Computed values

## Zn₃ScN₃ in P3̄m1
DFT (r2SCAN) results
theoretical density: 5.82 g/cm3
energy above the convex hull of competing phases: 55 meV/atom
energy of cohesion: 3.85 eV per atom
electronic density of states at the Fermi level N(E_F): 0.16 per eV per atom

## ScNiSi in Pnma, (101) surface
PET-MAD, on structures that it relaxed and DFT didn't results
remark: on (101), next to Ni, Sc and Si
energy barrier for dissociating gaseous N₂ on the surface from a machine learning force field (MLFF), with structures optimised by the same model: 0.42 eV
N₂ dissociation barrier from the adsorbed state, with energies and relaxed structures from a machine-learned interatomic potential: 1.13 eV
MLIP transition-state energy for N₂ dissociation on MLIP-relaxed structures: 0.42 eV
E_ads(dissociated N₂, adjacent fragments, MLIP//MLIP): -0.91 eV

## GaSi₃C₃N(124) surface in Amm2
DFT (r2SCAN) results
surface energy: 2.82 J/m2

## Cu₅Al₂₅TeS₃₉ in P1
derived from HSE06, and from the study of doping limits (r2SCAN+rVV10, against HSE06's band edges) results
energy difference between the n-type and p-type doping limits: 1.04 eV

## MoB₂ in C2/m
DFT (r2SCAN) results
theoretical density: 6.86 g/cm3
energy above the convex hull of competing phases: 262 meV/atom
energy of cohesion: 6.19 eV per atom
electronic density of states at the Fermi level N(E_F): 0.46 per eV per atom
measured: MoB2 (hexagonal, P6/mmm): density = 7.8 g/cm³; MoB2 (phase not stated): cohesive energy = 446.1 kcal/mol, or 6.448 eV per atom (derived from the formation enthalpy)

## MgBe₂Te₂Se in P3m1
hybrid DFT (HSE06) results
calculated min. direct gap: 3.18 eV
bandgap calculated with spin–orbit coupling (SOC): 2.50 eV

## Tc₃Co in P6₃/mmc
DFT (r2SCAN) results
theoretical density: 11.14 g/cm3
energy above the convex hull of competing phases: -2 meV/atom
energy of cohesion: 5.88 eV per atom
electronic density of states at the Fermi level N(E_F): 0.78 per eV per atom

## Ni₈IrAl₈Si₂ in R3m
DFT (r2SCAN) results
bulk modulus: 174 GPa

## MgPtGa₂ in Cmcm
DFT (r2SCAN) results
E_f: -0.64 eV per atom

## scheelite-type KRuO₄
hybrid DFT (HSE06) results
calculated bandgap energy: 1.59 eV

## BaMo₂O₅ in P2/m
DFT (r2SCAN) results
E_f: -2.44 eV per atom

## Ta₇WSi₁₆ in P3₁21
DFT (PBEsol) results
E_f: -0.56 eV per atom

## Ba3B12Se2 in I4/mmm
DFT (r2SCAN) results
modulus of rigidity: 54 GPa
E-modulus: 129 GPa

## PdAlTe₄ in P2/m
r2SCAN+rVV10 results
mean atomic volume: 25.7 Å³ per atom

## LaPt₃(111) surface in Pm3̄m
DFT (r2SCAN) results
surface energy: 1.30 J/m2

## CoNiPt(001) surface in P2/m, slab: large
RPBE results
RPBE adsorption energy of O: 1.37 eV

## ZrN(101̄0) surface in P6₃/mmc
DFT (r2SCAN) results
E_vac − E_F: 3.11 eV
measured: ZrN (Fm-3m): work function = 3.9 eV

## Be₄ThN₄ in P4₂/mmc
DFT (r2SCAN) results
mean atomic volume: 9.6 Å³ per atom

## LaTiO₂N in P2₁2₁2₁
HSE06+D3 results
mean atomic volume: 11.9 Å³ per atom

## Bi₄Si₃O₁₂ in I4̄3d
hybrid DFT (HSE06) results
calculated bandgap energy: 5.32 eV
measured: optical gap = 4.35 eV (single crystal, transmission cut-off wavelength)

## Mg₁₄SnTe₁₆ in Imm2
r2SCAN+rVV10 results
theoretical density: 3.96 g/cm3
energy above the convex hull of competing phases: 34 meV/atom
energy of cohesion: 3.14 eV per atom

## Ba₄Ca₈H₂₁F₃ in P6̄2m
DFT (r2SCAN) results
mean atomic volume: 14.3 Å³ per atom

## NaLi₅Ga₇AlSb₂Te₁₂ in P1
DFT (r2SCAN) results
modulus of rigidity: 15 GPa
E-modulus: 40 GPa

## TaWSe₄(001) surface in P2/m
r2SCAN+D4 results
surface energy: 0.17 J/m2

## PbMg3Ti4O12 in R-3
DFT (r2SCAN) results
calculated bandgap energy: 3.36 eV

## Zr₄SeS₇ in P3m1
DFT (r2SCAN) results
E_f: -1.77 eV per atom

## V₃RuSi₈(111) surface in P4/mmm
DFT (LDA) results
E_vac − E_F: 5.08 eV

## NaCaLa4Pt6As6 in R-3, neutral La vacancy
DFT (PBEsol) results
change in total supercell magnetisation on introducing a vacancy: 0.00 Bohr magnetons

## Y₂CoRuGa₂(011) surface in Pmc2₁
DFT (r2SCAN) results
remark: on the first side of (011), next to Co, Ga and Y
r²SCAN barrier height ΔE‡ for dissociating adsorbed N₂: 0.96 eV
r2SCAN transition-state energy for N₂ dissociation: -0.58 eV
r2SCAN dissociative adsorption energy of N₂ (adjacent fragments): -2.23 eV

## GdPaO4 in Pmmn
DFT (r2SCAN) results
total magnetic moment per atom: 0.00 μB per atom

## NiAl₂GeO₆ in P3̄m1
r2SCAN+U results
modulus of rigidity: 94 GPa
E-modulus: 243 GPa

## BaCdHfTe₄ in Ama2
r2SCAN+rVV10 results
E_f: -1.07 eV per atom